Calculated properties

| compound | symmetry | system | functional | remark | result | experimental value |
|---|---|---|---|---|---|---|
| RbNa2AgO2 | I4/mmm | - | HSE06 | doubtful: it includes the strain energy of another functional's geometry | formation energy -1.0 eV/atom | - |
| β-lithium nitride | P6$_{3}$/mmc | - | LDA | - | calculated band gap 1.2 eV | Li3N (hexagonal alpha-Li3N, P6/mmm): band gap 2.18 eV (single crystal, optical measurement) |
| trigonal ordered Ga$_{0.5}$Al$_{0.5}$As | P3m1 | - | r²SCAN+D3(BJ)-ATM | - | calculated smallest direct gap 1.345 eV | - |
| tetragonal Mg1 Sc1 Ta1 | I4mm | - | RPA@r²SCAN | - | formation energy 0.1 eV/atom | - |
| rhombohedral Nb6 Re7 | R-3m | - | PET-OMat-S (machine-learned potential) | without LO-TO splitting | highest zone-center phonon 257 cm-1 | - |
| tetragonal C$_{6}$H$_{8}$FNS$_{2}$ | P4$_{1}$ | - | SevenNet-0+D3(BJ) (machine-learned potential) | - | elastic constant C44 7.48 GPa; Poisson's ratio (Hill average) 0.390 | - |
| monoclinic Ag3 Al4 Ir6 Rh3 | Cm | at 2 gigapascals | vdW-DF2 | - | calculated band gap 0.0 eV | - |
| tetragonal Ni1 Pd1 Si1 | P4/nmm | - | r²SCAN | - | density of states within about 0.2 eV of the Fermi level 0.421 states/eV per atom | - |
| tetragonal Au1 Sb1 Sn1 | P4$_{2}$22 | - | r²SCAN | - | volume 26 Å³/atom | - |
| orthorhombic C$_{4}$H$_{6}$I$_{2}$N$_{2}$Zn | Cmcm | at 8 gigapascals | HSE06+D3 | - | lattice constant a 7.719 Å; lattice constant b 9.763 Å; lattice constant c 9.816 Å; density 3.603 g/cm³; mean distance to the nearest neighbour 1.342 Å; shortest distance from N to its first shell of neighbours 1.146 Å | C4H6I2N2Zn (Cmcm): a = 8.705, b = 11.391, c = 10.512 Å (220 K, diffraction, on the paper's own axes) |
| tetragonal Cu3 Hf1 Mn2 | P4/mmm | - | GGA-PBEsol | - | formation energy 0.1 eV/atom | - |
| hexagonal Bi2 Ge3 O9 | P6$_{3}$/m | - | rev-vdW-DF2 | - | hole mass (harmonic mean over directions) 1.540 m_e | - |